Compound; Symmetry; Case; Functional; Remark; Result; experiment
Ag7F31Zr6; #148; +0.5% uniaxial deformation along [11-20]; DFT-HSE06; -; "c lattice constant 9.891 Å; crystallographic density Dx 5.568 g/cm³; mean nearest-neighbour distance 2.172 Å; minimum first-shell distance around Ag 2.474 Å; distance from silver to the furthest atom in its first coordination sphere 3.188 Å; mean lateral strain ε_lat -0.186 %"; unstrained Ag7F31Zr6 (R-3): a = 14.009, c = 9.79 Å
Au4W; #87; -1% uniaxial deformation along [100]; DFT-r2SCAN; -; "c lattice constant 4.190 Å; crystallographic density Dx 18.95 g/cm³; mean nearest-neighbour distance 2.820 Å; minimum first-shell distance around W 2.825 Å; distance from tungsten to the furthest atom in its first coordination sphere 2.903 Å; mean lateral strain ε_lat 0.468 %"; -
Hf4N4W; #87; (100)-plane biaxial strain: +3.6%; DFT-r2SCAN; -; "c lattice constant 4.673 Å; crystallographic density Dx 13.75 g/cm³; mean nearest-neighbour distance 2.182 Å; minimum first-shell distance around W 2.207 Å; distance from tungsten to the furthest atom in its first coordination sphere 2.321 Å; out-of-plane strain ε⊥ for the (100) orientation -2.151 %"; -
tetragonal perovskite SRO; #140; (100)-plane biaxial strain: -1.2%; DFT-r2SCAN; -; "c lattice constant 7.897 Å; crystallographic density Dx 6.531 g/cm³; mean nearest-neighbour distance 2.092 Å; minimum first-shell distance around Sr 2.552 Å; distance from strontium to the furthest atom in its first coordination sphere 3.022 Å; out-of-plane strain ε⊥ for the (100) orientation 1.150 %"; unstrained SrRuO3 (orthorhombic, Pnma): density 6.484 g/cm³
SnSSe; P63mc; +1% biaxial strain in the (0001) plane; r2SCAN+D3(BJ); doubtful: two programs disagree under rev-vdW-DF2; "c lattice constant 12.13 Å; out-of-plane strain ε⊥ for the (0001) orientation -0.716 %"; -
BrCl14P3; #87; -3% uniaxial deformation along [110]; DFT-HSE06; -; "c lattice constant 12.78 Å; crystallographic density Dx 2.182 g/cm³; mean nearest-neighbour distance 2.108 Å; minimum first-shell distance around P 1.943 Å; distance from phosphorus to the furthest atom in its first coordination sphere 2.144 Å"; -
Bi2O2Se; I4/mmm; +1.5% uniaxial strain along [100]; DFT-HSE06; -; "c lattice constant 12.21 Å; crystallographic density Dx 9.496 g/cm³; mean nearest-neighbour distance 2.500 Å; minimum first-shell distance around Se 3.292 Å; distance from selenium to the furthest atom in its first coordination sphere 3.933 Å; mean lateral strain ε_lat -0.444 %"; unstrained Bi2O2Se (I4/mmm): a = 3.891, c = 12.21 Å (quoted from Boller 1973)
WSiC2; R3m; +1.6% uniaxial strain along [1-100]; DFT-r2SCAN; -; "c lattice constant 16.72 Å; crystallographic density Dx 8.345 g/cm³; mean nearest-neighbour distance 1.935 Å; minimum first-shell distance around Si 1.876 Å; distance from silicon to the furthest atom in its first coordination sphere 1.958 Å; mean lateral strain ε_lat -0.376 %"; -